{"formula": "ordered Sn0.5Ge0.5O", "sg": "Cm", "xc": "rev-vdW-DF2", "cell parameter a [Å]": 4.879, "unit-cell edge length b [Å]": 4.704, "lattice parameter c [Å]": 11.59, "density ρ [g/cm³]": 5.576, "⟨d_NN⟩ [Å]": 1.988, "lattice parameter β (conventional cell) [°]": 90.39}
{"formula": "ordered Cd0.25Zn0.75Te", "sg": "P3m1", "case": "+2.4% biaxial strain in the (0001) plane, other dimensions held", "xc": "GGA-PBEsol", "remark": "doubtful", "average high-frequency dielectric constant": 9.298, "polarization-averaged long-wavelength refractive index": 3.049}
{"formula": "ScGe2SbTe5", "sg": "P3m1", "case": "-0.75% biaxial strain in the (0001) plane", "xc": "rev-vdW-DF2", "out-of-plane strain normal to (0001) [%]": 0.585}
{"formula": "Ni", "sg": "I4/mmm", "case": "at 2 GPa", "xc": "r²SCAN", "DOS near E_F (about ±0.2 eV) [states/eV per atom]": 1.028, "average band velocity magnitude at E_F [10⁵ m/s]": 4.154, "electron spin polarization in an energy window around E_F [%]": -71.95, "highest spin moment of any atom [Bohr magnetons]": 0.646, "expt.": "Ni (Fm-3m) at ambient pressure: ordered moment = 0.62 μB (for Ni, neutron scattering)"}
{"formula": "cubic CaRuO3", "sg": "Pm-3m", "case": "on the lattice of SrRuO3", "xc": "GGA-PBEsol", "⟨d_NN⟩ [Å]": 2.115, "avg. NN distance at the Ca site (12 neighbors) [Å]": 2.762}
{"formula": "ZrGa3", "sg": "I4/mmm", "xc": "GGA-PBE", "volume per atom [A^3/atom]": 17.6, "expt.": "volume = 17.21 Å³/atom (diffraction)"}
{"formula": "Bi2Sb4Se2Te7", "sg": "Cm", "case": "+1.5% biaxial strain in the (100) plane", "xc": "DFT-LDA", "calculated minimum vertical band gap [eV]": 0.186}
{"formula": "ordered Zr0.6Hf0.4O2", "sg": "I4/mmm", "case": "at 1.5 GPa", "xc": "GGA-PBEsol", "calculated energy gap [eV]": 3.43}
{"formula": "ilmenite-type AgBiO3", "xc": "optB88-vdW", "volume per atom [A^3/atom]": 15.2, "expt.": "volume = 14.81 Å³/atom (diffraction)"}
{"formula": "AgO4I", "sg": "I-42m", "xc": "MACE-MPA-0+D3(BJ) (machine-learned potential)", "elastic stiffness constant C44 [GPa]": 6.05, "Poisson's ratio from the Hill-averaged bulk and shear moduli": 0.349}
{"formula": "BN", "case": "ultrathin sheet", "xc": "PET-OMAD-S (machine-learned potential)", "softest optical mode frequency at q = 0 (negative if unstable) [cm⁻¹]": 763.7}
{"formula": "GePbC2", "sg": "P-6m2", "xc": "r²SCAN+rVV10", "remark": "doubtful", "direction-averaged hole mass m_h (harmonic mean) [m₀]": 0.134}
{"formula": "Bi2S3", "case": "ultrathin sheet", "xc": "r²SCAN", "calculated minimum vertical band gap [eV]": 1.921}
{"formula": "SnZnSSe", "sg": "P-6m2", "xc": "rev-vdW-DF2", "remark": "doubtful", "electron effective mass [m₀]": 0.74}
{"formula": "ordered Sn0.25Ge0.75Se", "sg": "Pm", "xc": "DFT-LDA", "remark": "doubtful: it includes the strain energy of another functional's geometry", "formation energy per atom [eV per atom]": -0.24}
{"formula": "ordered Hf0.25Zr0.375Ti0.375Si", "sg": "Pmm2", "case": "at 9 GPa", "xc": "GGA-PBEsol", "DOS near E_F (about ±0.4 eV) [states/eV per atom]": 0.517}
{"formula": "wurtzite ZnSe", "xc": "PET-OMAD-S (machine-learned potential)", "volume per atom [A^3/atom]": 22.4, "expt.": "volume = 22.39 Å³/atom (diffraction)"}
{"formula": "CuAlTe2", "case": "ultrathin sheet, +6% uniaxial strain in its plane, at right angles to a shortest lattice vector, other dimensions held", "xc": "PW91", "direction-averaged hole mass m_h (harmonic mean) [m₀]": 0.406, "strain energy per atom [meV per atom]": 22.73}
{"formula": "Li4Cr5O12", "sg": "P-3", "xc": "r²SCAN", "highest spin moment of any atom [Bohr magnetons]": 2.330}
{"formula": "InAg3O2", "sg": "Cmce", "xc": "PET-OMat-S (machine-learned potential)", "remark": "doubtful: it relaxed to a cell whose proportions differ from the given one's by over 8%", "volume per atom [A^3/atom]": 20.2}
{"formula": "TaAlF5", "sg": "Immm", "xc": "PBE+D3(BJ)", "formation energy per atom [eV per atom]": -2.39}
{"formula": "ordered Hf0.5Zr0.5TeSe", "case": "ultrathin sheet, +1.6% biaxial strain in its plane", "xc": "HSE", "calculated minimum vertical band gap [eV]": 0.486}
{"formula": "ordered Ge0.5Sn2.5N4", "sg": "Pm", "case": "+2% biaxial strain in the (001) plane", "xc": "revPBE+D3(BJ)", "remark": "doubtful: the gap is so narrow that the bands may be crossed or inverted", "calculated minimum vertical band gap [eV]": 0.068}
{"formula": "Ga4P2SbAs", "sg": "Cm", "case": "+2.4% biaxial strain in the (001) plane", "xc": "GGA-PBEsol", "remark": "doubtful: the gap is so narrow that the bands may be crossed or inverted", "calculated minimum vertical band gap [eV]": 0.032}